With PBEsol, we obtain for B₂NP (Pmc2₁, #26) a volume per atom of 9 Å³/atom.
Calculations on CuSn₄ intermetallic (Ccce, #68) with r2SCAN yield a volume per atom of 24 Å³/atom.
Calculations on Zn₂GeSiAs₄ (I4̄, #82) with mBEEF yield a volume per atom of 22 Å³/atom.
Calculations on V₈CrW₃ intermetallic (C2/m, #12) with MACE-MPA-0 (machine-learned potential) yield a volume per atom of 14 Å³/atom.
Calculations on Cs2Rb2BeAsP (R3m) (+1.5% biaxial strain in the (0001) plane) with r2SCAN yield a volume per atom of 41 Å³/atom.
Calculations on K₂NaZnF₆ (potassium sodium zinc fluoride) (Fm3̄m, #225) with SevenNet-0 (machine-learned potential) yield a volume per atom of 15 Å³/atom.
Calculations on PtCu2 (P-3m1) with vdW-DF-C09 yield a volume per atom of 13 Å³/atom.
With PET-MAD-S 1.6 (machine-learned potential), we obtain for In₂GaAl₃As₆ (indium gallium aluminum arsenide) (C222, #21) a volume per atom of 25 Å³/atom.
Calculations on Sr₂ZrPdO₆ (strontium zirconium palladium oxide) (Fm3̄m, #225) with HSE06 yield a volume per atom of 13 Å³/atom.
Calculations on Sr2MgSbAs (Cmc21) with WC yield a volume per atom of 31 Å³/atom.
Calculations on wurtzite ZnS (P63mc) (-1% biaxial strain in the (10-10) plane) with vdW-DF-cx yield a volume per atom of 20 Å³/atom. Measurements on unstrained ZnS (P63mc) find a volume of 19.81 Å³/atom (diffraction).
Calculations on IrCoCu₂Al₄ intermetallic (Cmm2, #35) with r²SCAN+SOC yield a volume per atom of 13 Å³/atom.
With r2SCAN, we obtain for CdZrSeO₆ (P312, #149) a volume per atom of 12 Å³/atom.
With PBEsol, we obtain for Nb2W2CN3 (Pmm2) a volume per atom of 10 Å³/atom.
Calculations on Hf₃C₂ (hafnium carbide) (P3̄m1, #164) with HSE06 yield a volume per atom of 15 Å³/atom.
Calculations on In₂B₃N₅ (I4̄m2, #119) (at 2 GPa) with r²SCAN+D3(BJ) yield a volume per atom of 9 Å³/atom.
Calculations on LaCuAl₂Ga intermetallic (I4mm, #107) (+1.5% biaxial strain in the (001) plane) with PBEsol+D3(BJ) yield a volume per atom of 19 Å³/atom.
Calculations on Zn₂SnO₄ (zinc tin oxide) (Imma, #74) with r2SCAN yield a volume per atom of 12 Å³/atom.
With SG4, we obtain for Y₂ZnGa intermetallic (Immm, #71) a volume per atom of 22 Å³/atom.
With PET-OMAD-S (machine-learned potential), we obtain for wurtzite-derived Mg₂PN₃ a volume per atom of 11 Å³/atom. In the lab, it shows a volume of 10.87 Å³/atom (diffraction).
With PBEsol, we obtain for Al3BN4 (P-43m) (at 1.5 GPa) a volume per atom of 9 Å³/atom.
With HSE06, we obtain for Hf₂Ge (hafnium germanide) (I4/mcm, #140) (-3% biaxial strain in the (001) plane) a volume per atom of 19 Å³/atom.
With PET-OMat-S (machine-learned potential), we obtain for VIr₂Zn intermetallic (P4/mmm, #123) a volume per atom of 14 Å³/atom.
With PET-OMat-S (machine-learned potential), we obtain for ordered Si₀.₅Ge₀.₅ (Imm2, #44) (-1.6% biaxial strain in the (001) plane) a volume per atom of 23 Å³/atom.
With MACE-MPA-0 (machine-learned potential), we obtain for Sr₂Ag₆Al₃Ga intermetallic (P6̄m2, #187) a volume per atom of 21 Å³/atom.
Calculations on ordered MgTe₀.₅Se₀.₅ (P4/nmm, #129) (2 + 2 superlattice) with r2SCAN yield a volume per atom of 23 Å³/atom.
Calculations on stannite Cu2ZnGeS4 (I-42m) with HSE06 yield a volume per atom of 19 Å³/atom.
Calculations on SrMgO₄ (strontium magnesium oxide) (C2, #5) with r2SCAN yield a volume per atom of 12 Å³/atom.
Calculations on BeS (beryllium sulfide) (P4₂/mnm, #136) (+0.5% uniaxial strain along [001]) with PBEsol yield a volume per atom of 15 Å³/atom.
With PBEsol, we obtain for PtPd₄Bi intermetallic (C2/m, #12) a volume per atom of 16 Å³/atom.
With PBEsol, we obtain for FrAgCu2Se2 (C2/m) a volume per atom of 31 Å³/atom.
Calculations on Ta₂Cu intermetallic (Fmmm, #69) with r2SCAN yield a volume per atom of 16 Å³/atom.